Computed values

According to r2SCAN+D3(BJ), CuBaTeF (P4/nmm) has an average electron effective mass of 0.33 m0. At the PET-MAD-S 1.6 (machine-learned potential) level, GaAlN2 (Cm) (-0.8% biaxial strain in the (001) plane) shows an E<sub>strained</sub> − E<sub>unstrained</sub> of 1.638 meV/atom and a mean in-plane stress σ<sub>∥</sub> (positive = tensile) of -3.081 GPa. At the HSE06+D3(BJ) level, Cu4Sb4Se3STe4 (Pm) (-1% biaxial strain in the (001) plane) shows a theoretical min. direct gap of 0.932 eV. At the evGW@r2SCAN level, PbBe2ZnSe4 (Pm) shows a theoretical min. direct gap of 2.114 eV. According to MS-PBEl, Ni12AlSb3 (P4/mmm) (on the lattice of Ni12AlAs3) has an electronic density of states near the Fermi level (within about 0.4 eV) of 0.617 states/eV per atom. At the PBEsol+D3 level, ordered In<sub>0.25</sub>Ga<sub>0.75</sub>N (R3m) (+3% shear, axes [0001] and [1-100]) shows a theoretical min. direct gap of 0.605 eV. In the lab, In0.25Ga0.75N (alloy, wurtzite, P63mc) shows a band gap of 2.71 eV (film, spectroscopic ellipsometry). According to r2SCAN+D3(BJ)-ATM, C10H4Cl2N4Se4 (P21/c) has a V/N of 14.7 A^3/atom. According to LDA, xenon (P6<sub>3</sub>/mmc) (at p = 1.5 GPa) has a V/N of 43.3 A^3/atom. At the r²SCAN level, the hafnium niobium germanide HfNbGe<sub>2</sub> (P-6m2) (at p = 5 GPa) shows a V/N of 18.3 A^3/atom. At the rev-vdW-DF2+SOC level, CrCo5 (P4/mmm) shows an electronic density of states near the Fermi level (within about 0.2 eV) of 1.411 states/eV per atom, a largest local spin magnetic moment μ<sub>spin</sub> of 1.538 μB and a highest atom-resolved orbital moment m<sub>L</sub> in absolute value of 0.067 μB. According to PBEsol, Zn<sub>4</sub>CuLi<sub>3</sub>Pd<sub>4</sub>Ba<sub>4</sub> (R3m) has an elastic stiffness c33 of 59.59 GPa, an elastic stiffness c44 of 10.64 GPa, a Hill-averaged Poisson ratio of 0.335, a longitudinal sound velocity v<sub>l</sub> (polycrystalline) of 3.297 km/s, a polycrystalline transverse sound velocity of 1.644 km/s and a θ<sub>D</sub> from the mean sound velocity of 192.8 K. At the PBEsol level, intermetallic Sc<sub>2</sub>MnAg (P4/mmm) shows a V/N of 17.3 A^3/atom. At the LDA level, CsAlS2 (C2/c) (-2.25% uniaxial strain along [010]) shows a theoretical electronic band gap of 3.55 eV. At the HSE06 level, LuSbO<sub>4</sub> (I4<sub>1</sub>/amd) shows an E<sub>form</sub> of -2.29 eV atom⁻¹. According to mBEEF, MgCaSrPAs (Cmc2<sub>1</sub>) (+3.6% (100) biaxial strain, out-of-plane dimension fixed) has a hole conductivity effective mass (directional harmonic mean) of 0.536 m0 and a mean in-plane stress σ<sub>∥</sub> (positive = tensile) of 3.401 GPa. According to r²SCAN, intermetallic Cr<sub>2</sub>Ru (P-3m1) (remark: doubtful) has a net magnetization of 0.70 μ_B/atom. According to MACE-MPA-0 (machine-learned potential), the cerium iridium cobalt silicide CeIrCoSi<sub>2</sub> (F222) has a polycrystalline transverse sound velocity of 2.894 km/s and a θ<sub>D</sub> from the mean sound velocity of 379.1 K. According to r2SCAN+rVV10, Ta6SiC2 (P-6) has an electronic density of states near the Fermi level (within about 0.2 eV) of 0.628 states/eV per atom. At the PBEsol level, ordered Mg<sub>0.875</sub>Zn<sub>0.125</sub> (P-6m2) (+1% [1-100] uniaxial strain, lateral dimensions fixed) shows a theoretical electronic band gap of 0.00 eV. At the r2SCAN+SOC level, PdPtLiZn (I4/mmm) (on the lattice of PdPtAuZn) shows an electronic density of states near the Fermi level (within about 0.2 eV) of 0.300 states/eV per atom. According to TM, intermetallic Fe<sub>3</sub>Ir (P4/mmm) (+3.6% (001) biaxial strain, out-of-plane dimension fixed) has a net magnetization of 2.31 μ_B/atom. According to PBEsol+SOC, UCo5Si3 (P4/mmm) (+2.25% biaxial strain in the (001) plane, other dimensions held) has a theoretical electronic band gap of 0.00 eV. According to GW (G0W0@HSE06), the indium aluminum oxide InAlO<sub>3</sub> (R3c) (-1% equibiaxial strain in (10-10)) has a theoretical min. direct gap of 4.846 eV. According to optPBE-vdW, intermetallic MnFe<sub>5</sub>Pd<sub>2</sub> (I4/mmm) (remark: doubtful: it includes the strain energy of another functional's geometry) has an E<sub>form</sub> of 0.12 eV atom⁻¹. According to PBEsol+DMFT, O1-nickel dioxide (P-3m1) has a maximum PM-phase persistent d-shell moment of 0.000 μB and a maximum short-time (τ = 0) d-shell moment of 1.191 μB. At the vdW-DF level, Al<sub>3</sub>InP<sub>3</sub>As (P3m1) shows a theoretical min. direct gap of 1.813 eV. According to HSE06, intermetallic CdTaNi<sub>2</sub> (P4/mmm) has an elastic stiffness c13 of 85.37 GPa, an elastic stiffness c33 of 203.1 GPa, an elastic stiffness c44 of 54.65 GPa, a Hill-averaged Poisson ratio of 0.304, a longitudinal sound velocity v<sub>l</sub> (polycrystalline) of 4.484 km/s and a polycrystalline transverse sound velocity of 2.380 km/s. According to r²SCAN, GaIn<sub>2</sub>P<sub>2</sub>As (Immm) (at p = 20 GPa) has a lattice parameter a of 3.576 angstrom, a lattice constant b of 5.147 angstrom, a unit cell dimension c of 11.13 angstrom, a D<sub>calc</sub> of 7.072 g/cc, an average nearest-neighbor distance of 2.522 angstrom and a minimum distance from In to its nearest neighbors of 2.590 angstrom. According to GW (G0W0@PBEsol), C<sub>2</sub>H<sub>8</sub>ClNOSn (P-1) has a theoretical electronic band gap of 5.64 eV. At the mBJ level, AuSr<sub>2</sub>AsO<sub>6</sub> (C2/m) (+1.5% (010) biaxial strain, out-of-plane dimension fixed) shows an average electron effective mass of 2.78 m0. According to r²SCAN, the iron indium tin oxide FeIn<sub>2</sub>SnO<sub>6</sub> (R3) has a D<sub>calc</sub> of 6.835 g/cc, an average nearest-neighbor distance of 2.072 angstrom, a lattice parameter a of 5.419 angstrom and a unit cell dimension c of 14.34 angstrom. At the r2SCAN-L level, niobium disulphide (R-3m) shows an electronic density of states near the Fermi level (within about 0.2 eV) of 0.651 states/eV per atom and a Fermi-surface average of v<sub>F</sub> of 4.088 10⁵ m/s.